Calculated properties

compound, symmetry, case, theory, remark, net magnetic moment μ [Bohr magnetons per atom], experimental value
Co2 Pd2 Pt1, I4mm, lattice fixed to that of Co₂Pd₂Ni, DFT (LDA), -, 0.77, -
CrGaF6, P-3, -, DFT-PBEsol, -, 0.38, -
Ba2CoAuN2, Pmmm, on the lattice of Ba2CoCuN2, DFT-HSE06, -, 0.00, -
L21 MnCo₂Al, -, "(110) biaxial strain, ε_∥ = +1.6%, ε_⊥ = 0", DFT-PBEsol, -, 1.01, unstrained MnCo2Al (Fm-3m): saturation moment per atom 1 μB
Pt1 Sn1 U1, P6̄2m, +1% [11̄00] uniaxial strain, DFT (LDA), -, 0.87, -
CrRuIr2, P4/mmm, -, DFT-r2SCAN, doubtful, 0.23, -
Ba2 Ni1 Pd1 Sb2, P6̄m2, "biaxial ε_∥ = +1.2%, (0001) plane", DFT-HSE06, "doubtful: the cells may be in different spin or electronic states, so their differences needn't come from the stated change", 0.06, -
Ag1 Cr1 F5, Immm, FM spin arrangement, OFR2, -, 0.29, -
NpAl3, Pm-3m, -, LDA (VWN), not the ground state, 0.96, -
Co4 Fe1 Sn1, C2/m, -, DFT-r2SCAN, -, 1.47, -
Cl3 K1 Ti1, P6₃/mmc, -, AM05, doubtful, 0.23, -
Ge1 Mn2, P6₃/mmc, -2% [0001] uniaxial strain, DFT-r2SCAN, -, 1.87, -
Ga1 Rh1 U1, P6̄2m, -, N12, -, 0.64, "saturation moment per atom 0.39 μB (1.8 K, spontaneous magnetisation along c)"
magnesium manganese(III) oxide (MgMn₂O₄), R3m, -, DFT-r2SCAN, not the ground state, 1.14, "MgMn2O4 (phase not stated): saturation moment per atom 0.029 μB (4.2 K, approximate)"
BiTiF6, R-3, +1.5% uniaxial strain along [0001], DFT-PBEsol, -, 0.12, -
Eu4 P5 Pd5, Cmcm, -, PBE+U, -, 2.00, -
chromium monocarbide (CrC), I4₁/amd, lattice fixed to that of CrB, DFT-r2SCAN, "doubtful: a control may not isolate what it is meant to, or may not be quite as described", 0.91, -
Co1 Mn2 Ni1, Cmmm, -, OFR2, -, 0.76, -
Mg1 Nd1 O1 P1, R3̄m, "biaxial ε_∥ = +1.6%, (112̄0) plane", DFT-PBEsol, -, 0.75, -
Al4 Co2 Ir1 Pt1, R3̄m, -, DFT-PBEsol, -, 0.17, -
Cr4ZrSe8, P-3m1, "+2.25% biaxial strain in the (0001) plane, other dimensions held", DFT-HSE06, -, 0.92, -
Al2 C1 Ce2 Ru2, C2/m, -1.5% [100] uniaxial strain, r²SCAN+SOC, -, 0.22, -
Cr2ZrTi2CP4, Imm2, -, DFT-PBEsol, -, 0.28, -
C1 Co1 Sc1, P4₂/mmc, FM spin arrangement, DFT-PBEsol, doubtful, 0.09, -